Calculated properties

TlLuTe2 (space group R-3m) / PET-OMat-S (machine-learned potential) / average volume per atom 34.3 Å³ per atom
MgNiZn (space group No. 74) / DFT (PBEsol) / average volume per atom 14.0 Å³ per atom
cubic SrTiO3 (space group Pm-3m) / PET-MAD-S 1.6+D3(BJ) (machine-learned potential) / average volume per atom 11.8 Å³ per atom; vs measured: volume = 11.85 Å³/atom (diffraction)
In2WO6 (space group No. 136) / DFT (PBE) / average volume per atom 12.7 Å³ per atom
GaAlAs2 (space group No. 156) / PET-OMat-S (machine-learned potential) / average volume per atom 23.7 Å³ per atom
Zr2Se3Te (space group No. 8), biaxially strained by +0.5% in the (100) plane / r2SCAN+D3(BJ) / average volume per atom 27.3 Å³ per atom
NbIrAl2 (space group No. 119) / DFT (PBEsol) / average volume per atom 15.1 Å³ per atom
L12 TiCo3 (space group Pm-3m) / PET-OMat-S (machine-learned potential) / average volume per atom 11.4 Å³ per atom; vs measured: volume = 11.80 Å³/atom (diffraction)
TiScO3 (space group R3c) / DFT-LDA / average volume per atom 10.6 Å³ per atom
TiTa5Ru6 (space group No. 10), pressurized to 6 GPa / r2SCAN meta-GGA / average volume per atom 15.2 Å³ per atom
TaW3S7Se (space group No. 156), biaxially strained by +3% in the (0001) plane / GFN1-xTB (tight binding) / average volume per atom 18.1 Å³ per atom
LaLuSe3 (space group No. 12) / DFT (PBEsol) / average volume per atom 27.2 Å³ per atom
NaCl-type silver monochloride, biaxially strained by -3% in the (110) plane / MACE-MPA-0 (machine-learned potential) / average volume per atom 22.0 Å³ per atom; vs measured: unstrained AgCl (Fm-3m): volume = 21.33 Å³/atom (diffraction)
Mn2FeCo (space group No. 25), uniaxially strained by -1% along [001] / MEAM (force field) / average volume per atom 11.7 Å³ per atom
Li2HfWO6 (space group R3), -1.5% uniaxial strain along [0001] / DFT (PBE) / average volume per atom 10.8 Å³ per atom
scandium orthoaluminate perovskite, biaxially strained by -0.75% in the (010) plane / rigid-ion Morse (force field) / average volume per atom 9.4 Å³ per atom; vs measured: unstrained ScAlO3 (Pnma): volume = 9.30 Å³/atom (293 K, diffraction)
rhombohedral BiFeO3 (space group R3c), at 7.5 GPa / r2SCAN meta-GGA / average volume per atom 11.7 Å³ per atom; vs measured: BiFeO3 (R3c) at ambient pressure: volume = 12.36 Å³/atom (296 K, diffraction)
MoMnB4 (space group No. 47) / DFT (PBEsol) / average volume per atom 8.1 Å³ per atom
Hg2Zn2SSe3 (space group Pm) / Stillinger-Weber (force field) / average volume per atom 24.6 Å³ per atom
AgAs2 (space group No. 205) / MACE-MPA-0 (machine-learned potential) / average volume per atom 21.7 Å³ per atom
InAgO (space group P4/mmm) / SevenNet-l3i5 (machine-learned potential) / average volume per atom 17.4 Å³ per atom
HfNbTi2Si4 (space group No. 47), biaxially strained by +2% in the (001) plane / DFT (PBEsol) / average volume per atom 15.5 Å³ per atom
FeCoNi2 (space group No. 160), pressurized to 1.5 GPa / DFT (PBEsol) / average volume per atom 10.7 Å³ per atom
SrPbCuO3 (space group Imm2) / PBE+D3 / average volume per atom 15.2 Å³ per atom
Pt10HgPbSi2 (space group Pmmm) / PET-OMat-S (machine-learned potential) / average volume per atom 16.6 Å³ per atom
SnSi5C4Ge2 (space group No. 156), biaxially strained by +1.5% in the (10-10) plane / DFT (PBE) / average volume per atom 15.0 Å³ per atom
w-BN (space group P63mc), +3% uniaxial strain along [11-20] / DFT (PBEsol) / average volume per atom 6.0 Å³ per atom; vs measured: unstrained BN (F-43m): volume = 5.91 Å³/atom (diffraction)
hafnium(IV) selenide (space group No. 194) / PBE+D3(BJ) / average volume per atom 24.2 Å³ per atom
rock-salt germanium carbide, biaxially strained by -1.5% in the (001) plane / PET-OMat-S (machine-learned potential) / average volume per atom 10.3 Å³ per atom
B20 cobalt monosilicide, uniaxially strained by +1% along [001] / GFN1-xTB (tight binding) / average volume per atom 11.5 Å³ per atom
zinc-blende SiGe (space group F-43m) / DFT-LDA / average volume per atom 20.9 Å³ per atom
CaMnSi (space group P4/nmm), -0.75% uniaxial strain along [001] / DFT (PBE) / average volume per atom 19.9 Å³ per atom; vs measured: unstrained CaMnSi (P4/nmm): volume = 20.81 Å³/atom (diffraction)